DFT results

- ordered BaZr<sub>0.5</sub>Ti<sub>0.5</sub>O<sub>3</sub> [Fm-3m, No. 225]: SevenNet-l3i5+D3(BJ) (machine-learned potential) V/N 13.9 Å^3/atom
- cinnabar CdTe [P3121], (10-10) surface, 5.2 Å film: PBE+D3 electron affinity 3.83 eV [measured: CdTe (cubic, F-43m): electron affinity = 4.4 eV]
- ordered SnGePI<sub>0.5</sub>Br<sub>0.5</sub>, two-dimensional crystal: PBE (remark: doubtful) VBM depth below vacuum 5.22 eV
- ordered Sn<sub>0.5</sub>Si<sub>0.5</sub>O<sub>2</sub> [Cmmm, No. 65], neutral Sn on the Si site, 24-site supercell, all Δμ = 0 relative to the elemental phases: PBE defect formation enthalpy ΔH<sub>f</sub> 3.17 eV
- hexagonal-diamond Ge: PBEsol+D3(BJ) theoretical E<sub>gap</sub> 0.00 eV
- theta-TaN [P-6m2], Zr substituting for Ta, 1 in 18: PBEsol (remark: doubtful) density of states N(E) averaged over approximately E<sub>F</sub> ± 0.4 eV 0.146 states/eV per atom
- NaBiAsBr [R3m, No. 160]: HSEsol theoretical lowest direct band-gap energy E<sub>dir</sub> 1.352 eV
- fcc Ag: LDA V/N 16.1 Å^3/atom [measured: volume = 17.05 Å³/atom (293 K, diffraction)]
- In<sub>2</sub>AlN<sub>2</sub>P [P3m1, No. 156]: PBEsol unit cell dimension a 3.598 Å, c 17.89 Å
- Hf<sub>2</sub>ZrSiO<sub>8</sub> [I-4, No. 82]: rev-vdW-DF2 (remark: doubtful: it includes the strain energy of another functional's geometry) mixing energy relative to HfSiO<sub>4</sub> and HfZrO<sub>4</sub> in the I41/a structure -0.257 meV atom⁻¹
- InSb<sub>3</sub>Se<sub>4</sub>TeS, two-dimensional crystal: PBEsol (remark: doubtful) electron affinity 4.76 eV
- Nb<sub>2</sub>Mo<sub>3</sub> [C2/m, No. 12], (100) surface plane, 13.0 Å slab: r2SCAN ⟨d<sub>NN</sub>⟩ 2.639 Å, slab thickness between the outermost nuclei 11.33 Å, smallest interatomic separation 2.529 Å
- K<sub>2</sub>NaCl<sub>3</sub> [P-3m1, No. 164], neutral Cl vacancy (next to 3 K and 3 Na), in-plane biaxial strain of -1.2%, (0001) orientation (pseudocubic {111}), 24-atom simulation cell: PBE net μ<sub>spin</sub> per cell 0.939 μ_B, maximum spin magnetic moment on a single atom 0.011 μ_B
- FeO [Fm-3m, No. 225]: PW91 net magnetic moment μ 2.00 μ_B/atom
- O3-NaTiO<sub>2</sub> [R-3m, No. 166], (11-20) surface plane, 4.5 Å slab: SevenNet-0 (machine-learned potential) surface energy γ 0.91 J/m2
- OsPt4 [R-3m], (10-11) surface, 7.1 Å film: MACE-MPA-0 (machine-learned potential) surface energy γ 1.98 J/m2